DFT results

Cd3Nd in Fm-3m, no. 225 by HSE06 (remark: not the ground state) -> volume per atom 25.4 Å³ per atom
PbGe3 in R3m, no. 160 by HSE06 -> volume per atom 27.2 Å³ per atom
TiMoNiAl in F-43m, no. 216 by PBEsol -> volume per atom 13.7 Å³ per atom
MgV2O6 in C2/m, -1.6% biaxial strain in the (010) plane by r²SCAN -> volume per atom 12.7 Å³ per atom [measured: unstrained MgV2O6 (C2/m): volume 11.28 Å³/atom (diffraction)]